- TbB4 [P4/mbm]: r2SCAN+rVV10 length of lattice vector a 7.100 Å, unit-cell parameter c 4.017 Å; vs lab value: a = 7.119, c = 4.029 Å (tetragonal)
- KAg2SbS4 [I-42m, no. 121]: B3LYP length of lattice vector a 6.818 Å, unit-cell parameter c 9.680 Å; vs lab value: a = 6.886, c = 8.438 Å (diffraction)
- NbS2Cl2 [C2/m, no. 12]: RPBE (remark: it relaxed far from the starting structure) length of lattice vector a 6.508 Å, unit-cell edge length b 11.308 Å, unit-cell parameter c 8.659 Å, unit cell parameter beta 112.25 °; vs lab value: a = 6.278, b = 11.091, c = 6.693 Å (crystal structure determination, on the paper's own axes)
- full-Heusler Ru2TiSi: vdW-DF2 length of lattice vector a 6.119 Å; vs lab value: a = 5.96 Å (L2_1, powder, XRD Rietveld refinement)
- NaYbS2 [R-3m]: vdW-DF2 length of lattice vector a 4.045 Å, unit-cell parameter c 19.988 Å; vs lab value: a = 3.91, c = 20 Å (diffraction)
- lithium gallium disulfide [Pna21, no. 33]: vdW-DF2 length of lattice vector a 6.705 Å, unit-cell edge length b 7.965 Å, unit-cell parameter c 6.408 Å; vs lab value: a = 6.516, b = 7.864, c = 6.221 Å (powder X-ray diffraction, on the paper's own axes)
- Heusler Pd2TiSn [Fm-3m]: OFR2 length of lattice vector a 6.386 Å; vs lab value: a = 6.335 Å (cubic MnCu2Al-type full Heusler, 300 K, powder XRD)
- MgCu2-type cerium dialuminide: HSE length of lattice vector a 8.075 Å; vs lab value: a = 8.059 Å (Cu2Mg type)
- YAlO3 [Pnma]: revPBE+D3 length of lattice vector a 5.337 Å, unit-cell edge length b 7.389 Å, unit-cell parameter c 5.180 Å; vs lab value: a = 5.33, b = 7.37, c = 5.18 Å (on the paper's own axes)
- NH4Cl [P-43m]: HSEsol length of lattice vector a 3.791 Å
- alpha-NaFeO2-type KBiSe2: r²SCAN length of lattice vector a 4.278 Å, unit-cell parameter c 23.066 Å; vs lab value: a = 4.264, c = 23.029 Å (298 K, diffraction)
- iridium: B3LYP length of lattice vector a 3.885 Å; vs lab value: a = 3.823 Å (fcc)